First-principles data

## Ni3Fe (space group R-3m)
EAM (force field) results
cell volume per atom: 10.7 Å³ per atom
experimental value: Ni3Fe (Pm-3m): volume 11.14 Å³/atom (diffraction)

## KSc2CrF10 (space group Pmma)
PBE+U results
E_form: -3.77 eV per atom

## ZrAl3-type Pd3Tl, (110) plane strained biaxially by +1.5%
MS2 results
remark: doubtful
average DOS within approximately ±0.2 eV of the Fermi level: 0.389 states/eV per atom

## Mg6S3SeTe2 (space group P3m1)
PET-OMat-S (machine-learned potential) results
remark: without LO-TO splitting
highest-frequency Γ mode without LO–TO splitting: 375 1/cm

## CdMgC2S6 (space group R-3), (0001) plane strained biaxially by +1%
HSE06@PBE results
theoretical band-gap energy: 1.86 eV

## rutile vanadium dioxide (space group P42/mnm), -0.5% axial strain in the [001] direction
PET-OMat-S (machine-learned potential) results
remark: doubtful: it relaxed to a cell whose proportions differ from the given one's by over 8%
E_strain: 0.233 meV atom⁻¹
uniaxial stress (tension positive): -1.340 GPa

## CaSrSn2O6 (space group P4/mmm)
DFT-LDA results
remark: doubtful
orientationally averaged effective hole mass (harmonic average): 1.004 m₀

## Cu2GaAlO4 (space group P-3m1), (0001) plane strained biaxially by -1%
DFT (PBEsol) results
remark: doubtful
orientationally averaged effective hole mass (harmonic average): 4.133 m₀

## alpha-lead monoxide, (001) plane strained biaxially by +1.5%
DFT-LDA results
cell volume per atom: 19.0 Å³ per atom
experimental value: unstrained PbO (P4/nmm): volume 19.68 Å³/atom (77 K, diffraction)

## gray As (space group R-3m), +2.4% uniaxial strain along [1-100], other dimensions held
SevenNet-l3i5+D3(BJ) (machine-learned potential) results
remark: without LO-TO splitting
highest-frequency Γ mode without LO–TO splitting: 238 1/cm
experimental value: unstrained As (R-3m): highest zone-centre phonon 257 cm⁻¹ (A1g mode, crystalline As, Raman spectroscopy)

## ZrSeTe, free-standing 2D crystal, biaxially strained in plane by -1%
MS2 results
theoretical band-gap energy: 0.00 eV

## MgZnO2 (space group P3m1), -1.5% axial strain in the [0001] direction
PET-MAD-S 1.6 (machine-learned potential) results
cell volume per atom: 11.7 Å³ per atom

## NbCo2Pt (space group P4/mmm), -2% axial strain in the [110] direction
DFT (PBEsol) results
average DOS within approximately ±0.2 eV of the Fermi level: 0.545 states/eV per atom
average band velocity magnitude at EF: 3.040 10⁵ m/s
spin polarization near the Fermi level: -31.24 %
maximum site-projected spin moment: 0.452 μ_B
E_strain: 6.900 meV atom⁻¹
uniaxial stress (tension positive): -8.619 GPa

## SnGe3S2Se2 (space group Pm), (001) plane strained biaxially by +1.6%
HSE06@PBE results
theoretical lowest direct band-gap energy E_dir: 1.597 eV

## BiSbO4 (bismuth antimonate) (space group P-4m2)
LAK results
average DOS within approximately ±0.2 eV of the Fermi level: 0.149 states/eV per atom

## ScBiMn2O6 (space group R3)
PBE0 results
total magnetic moment per atom: 0.80 μB/atom

## K2NiF4-type Sr2ZrO4
HSE06@PBE results
theoretical band-gap energy: 5.12 eV

## Sn2S3Se (space group P3m1), at 2 GPa
optB88-vdW results
cell volume per atom: 23.2 Å³ per atom

## PtGeAs (space group F-43m)
DFT-LDA results
cell volume per atom: 18.0 Å³ per atom

## zinc blende gallium(III) phosphide (space group F-43m)
DFT (r2SCAN) results
bulk modulus: 88 GPa
experimental value: bulk modulus 87.4 GPa (zincblende, EXAFS)

## Cd3HgS3Se (space group Pm), -1.5% axial strain in the [001] direction
B3PW91 results
theoretical lowest direct band-gap energy E_dir: 1.642 eV

## CdHg3Te4 (space group Cm)
DFT (r2SCAN) results
remark: doubtful: it includes the strain energy of another functional's geometry
E_form: -0.28 eV per atom

## Ba2ZrTiO6 (space group Amm2)
DFT (PBEsol) results
remark: doubtful: it includes the strain energy of another functional's geometry
E_form: -3.26 eV per atom

## TiVGe2Si2 (space group F222)
PET-OMAD-S (machine-learned potential) results
cell volume per atom: 14.0 Å³ per atom

## Li3N (space group P6/mmm)
r2SCAN+rVV10 results
theoretical band-gap energy: 1.50 eV
experimental value: band gap 2.2 eV (300 K)

## SnSi2 (space group Cm)
SCAN results
remark: doubtful
average DOS within approximately ±0.4 eV of the Fermi level: 0.077 states/eV per atom

## HgSiO3 (space group C2/m)
DFT (PBEsol) results
orientationally averaged effective hole mass (harmonic average): 1.357 m₀

## HfZrGeSiO8 (space group P-1)
PET-MAD-S 1.6 (machine-learned potential) results
remark: without LO-TO splitting
highest-frequency Γ mode without LO–TO splitting: 846 1/cm

## H-lanthanum borate (space group P21/m), +2% axial strain in the [001] direction
PBE+D3 results
orientationally averaged effective hole mass (harmonic average): 1.432 m₀
E_strain: 1.106 meV atom⁻¹
uniaxial stress (tension positive): 1.345 GPa

## BiAsSeTe2 (space group R3m)
r2SCAN+D3(BJ) results
cell volume per atom: 29.5 Å³ per atom

## AuCu2Sn (space group P-6m2)
PET-OMat-S (machine-learned potential) results
C11: 99.11 GPa
C12: 100.6 GPa
C13: 75.25 GPa
C33: 134.6 GPa
C44: 27.40 GPa

## HfPb4Ge5 (space group I-4)
DFT-LDA results
remark: doubtful: it includes the strain energy of another functional's geometry
E_form: 0.35 eV per atom